[r2SCAN+SOC] MgCdSSe [P4/mmm], (110) surface, 13.6 Å film: calculated lowest direct bandgap = 1.139 eV
[HSE06+D3(BJ)] ZrTi2SnSe8 [P2/m]: calculated lowest direct bandgap = 0.469 eV
[r2SCAN] ordered Mg₀.₄Cd₀.₆S₀.₂Te₀.₈(11-20) surface [R3m, rhombohedral], thickness t = 8.9 Å: calculated lowest direct bandgap = 2.264 eV
[HSE06] ScCuSe2 [P3m1], (11-20) surface, 15.5 Å film: calculated lowest direct bandgap = 1.962 eV
[HSE06] ordered BeHg₀.₅Zn₁.₅S₃(100) surface [C2, monoclinic], thickness t = 5.6 Å: calculated lowest direct bandgap = 3.256 eV
[HISS] BaAg2GeS4 [I222], (001) surface, 11.9 Å film: calculated lowest direct bandgap = 2.805 eV
[HISS] ordered PbSnSe₀.₅Te₁.₅ [C2/m, monoclinic]: calculated lowest direct bandgap = 0.662 eV
[HISS] In3AsSSe2 [Pmn21], (100) surface, 6.2 Å film: calculated lowest direct bandgap = 2.276 eV
[optPBE-vdW] BiPbFr(010) surface [Imm2, orthorhombic], thickness t = 14.3 Å: calculated lowest direct bandgap = 0.479 eV
[HSEsol] CeCs₂I₆ [Fm-3m, cubic]: calculated lowest direct bandgap = 1.909 eV
[HISS] MgO2 [Pa-3], (110) surface, 3.4 Å film: calculated lowest direct bandgap = 6.101 eV; vs experiment: MgO2 (Pa-3): optical gap = 4.41 eV (nanostructure, UV-Vis absorption)
[rVV10] MgBrAt [C2/m, monoclinic]: calculated lowest direct bandgap = 2.326 eV
[HISS] ordered In₀.₂Ga₀.₂Al₀.₆Sb(11-20) surface [R3m, rhombohedral], thickness t = 8.8 Å: calculated lowest direct bandgap = 1.950 eV
[r2SCAN] InGaPSb [Pmm2], (100) surface, 18.9 Å film: calculated lowest direct bandgap = 0.613 eV
[PBEsol] mixed-valence perovskite AuCsBr₃: calculated lowest direct bandgap = 0.290 eV; vs experiment: band gap = 1.6 eV
[r2SCAN] WCaO₄ [I4₁/amd, tetragonal]: calculated lowest direct bandgap = 4.918 eV